Q: What does r²SCAN give for trigonal NbTi2C2N (space group P3m1, #156) (at the lattice parameters of HfTi2C2N)?
A: The avg. NN distance rNN is 2.178 Å and the avg. NN distance at the Nb site (6 neighbors) is 2.224 Å.

Task: estimate the HSE06 result for tetragonal MgCuZn2Se4 (space group I-42m, #121).
Answer: lowest optical phonon frequency at Γ (imaginary shown as negative) 69.33 1/cm

Q: What does HSE06 give for orthorhombic ZnHgS2 (space group Pmn2_1, #31)?
A: The calculated electronic band gap is 1.51 eV.

Task: estimate the LDA result for monoclinic RhBr3 (space group C2/m, #12).
Answer: lowest optical phonon frequency at Γ (imaginary shown as negative) 73.14 1/cm

Q: What does PBEsol+D3(BJ) give for orthorhombic InB3Sb2As2 (space group Amm2, #38) (biaxially strained by -4.5% in the (001) plane)?
A: The DOS near EF (about ±0.2 eV) is 0.202 states/eV per atom.

Task: estimate the PET-OMat-S (machine-learned potential) result for tetragonal CaCuNiP2 (space group I-4m2, #119).
Answer: formation energy from the elements -0.73 eV atom⁻¹

Task: estimate the rVV10 result for trigonal NbMo2Se2Te4 (space group P3m1, #156).
Answer: volume 25.9 Å^3/atom

Task: estimate the BEEF-vdW result for tetragonal MgO (space group P4_2/mnm, #136).
Answer: volume 12.8 Å^3/atom
As measured, MgO (Fm-3m) has a volume of 9.34 Å³/atom (296 K, diffraction).